First-principles data

Within PET-OMat-S+D3(BJ) (machine-learned potential), bromoform (CHBr3) (P63, hexagonal) is found to have a volume of 24.1 Å³/atom. monoclinic Ta8Nb2Pt (C2/m, monoclinic) was studied in PET-OMat-S (machine-learned potential), where its volume equals 18.0 Å³/atom. cubic Be3PbS4 (P-43m, cubic) was studied in PBEsol+D3(BJ), where its volume equals 18.1 Å³/atom. Within r2SCAN+rVV10, In2B2N3As (P3m1) is found to have a volume of 15.6 Å³/atom. Experiment gives unstrained Fe3Ge (P63/mmc) a volume of 12.21 Å³/atom (diffraction). D019 Fe3Ge (uniaxial [0001] strain of +1.2%) was studied in PET-OMat-S (machine-learned potential), where its volume equals 12.0 Å³/atom. orthorhombic Cd3SnF2 (Cmcm, orthorhombic) (at 1 gigapascals) was studied in PBEsol, where its volume equals 19.1 Å³/atom. triclinic Ir2RhSe8 (P-1, triclinic) was studied in vdW-DF2, where its volume equals 23.4 Å³/atom. monoclinic Y6C2N (C2/m, monoclinic) was studied in SevenNet-l3i5 (machine-learned potential), where its volume equals 22.5 Å³/atom. BaScAuTe3 (Cmcm) (-2.4% biaxial strain in the (001) plane) was studied in r2SCAN, where its volume equals 29.7 Å³/atom. Hf2CAs (P63/mmc) (+1% biaxial strain in the (0001) plane) was studied in PBEsol+SOC, where its volume equals 15.6 Å³/atom. When unstrained NiMn (Pm-3m) is measured, the volume is 13.23 Å³/atom (diffraction). B2 NiMn (Pm-3m, cubic) (+1% (001) biaxial strain) was studied in MEAM (force field), where its volume equals 11.6 Å³/atom. Within SevenNet-l3i5 (machine-learned potential), tetragonal Zr2TiMg3 (P4/mmm, tetragonal) (remark: doubtful: it relaxed to a cell whose proportions differ from the given one's by over 8%) is found to have a volume of 20.9 Å³/atom.